DFT results

| Formula | Symmetry | Case | experiment | Method | Remark | Result |
|---|---|---|---|---|---|---|
| CsK2F3 | P-3m1, no. 164 | - | - | PET-MAD-S 1.6+D3(BJ) (machine-learned potential) | - | energy of formation -2.97 eV/atom |
| NiPt2Cu3 | Pmmm | - | - | LDA | - | energy of formation -0.08 eV/atom |
| ordered Ba0.75Sr0.25Mg | P4/mmm, no. 123 | +3% uniaxial strain along [001] | - | r²SCAN+D4 | - | theoretical band gap 0.00 eV |
| Na2MgSnCl6 | R3, no. 146 | - | - | WC | doubtful | mean electron mass 1.08 m_e |
| ZrCrAl6 | P4/mmm | - | - | LDA | - | density of states within about 0.2 eV of the Fermi level 0.484 states/eV per atom; spin polarisation near the Fermi level 32.27 %; largest spin moment on one atom 1.359 μB; magnetocrystalline anisotropy (positive for an easy axis) 0.003 meV/atom; magnetocrystalline anisotropy per volume (positive for an easy axis) 0.026 MJ/m³; orbital moment of the most magnetic element -0.013 μB |
| NiCu3O6 | Cmmm | - | - | PBEsol | doubtful | energy of formation -0.51 eV/atom |
| IrCoAl2 | P4/mmm, no. 123 | - | - | rSCAN | - | net moment 0.10 μB/atom |
| Mg2Si (dimagnesium silicide) | Pnma, no. 62 | -1.6% uniaxial strain along [001] | unstrained Mg2Si (Fm-3m): volume 21.34 Å³/atom (diffraction) | r2SCAN | - | volume 19.3 Å³/atom |
| ordered TiMo0.5W0.5Ag3Al3 | Fmmm, no. 69 | -2.4% uniaxial strain along [010] | - | LDA | - | density of states within about 0.4 eV of the Fermi level 0.724 states/eV per atom |
| InBi2Se4 | R-3m, no. 166 | - | - | rVV10 | - | volume 28.9 Å³/atom |
| In3AlN3As | Pm, no. 6 | - | - | PET-OMat-S+D3(BJ) (machine-learned potential) | - | volume 17.0 Å³/atom |
| C10H10Au2Cl2N2Se2 | P-1, no. 2 | - | - | rVV10 | - | lowest optical phonon at the zone centre (negative if imaginary) 23.32 cm⁻¹ |
| Ti2NiAl3 | R-3m, no. 166 | on the lattice of Hf2NiAl3 | - | HSE06 | - | elastic constant C13 37.86 GPa; elastic constant C33 181.1 GPa; elastic constant C44 69.07 GPa; largest spin moment on one atom 1.153 μB; Poisson's ratio (Hill average) 0.179; longitudinal speed of sound in a polycrystal 6.779 km/s |
| C38H22 | P21/c, no. 14 | - | - | r²SCAN+D3(BJ) | doubtful: the cell isn't fully relaxed | hole mass (harmonic mean over directions) 3.010 m_e |
| LiIn2S3I | Cm, no. 8 | - | - | HSE06 | doubtful | hole mass (harmonic mean over directions) 0.960 m_e |
| LaAg4Al3 | R-3m, no. 166 | - | - | PET-OMat-S (machine-learned potential) | - | bulk modulus 76 GPa |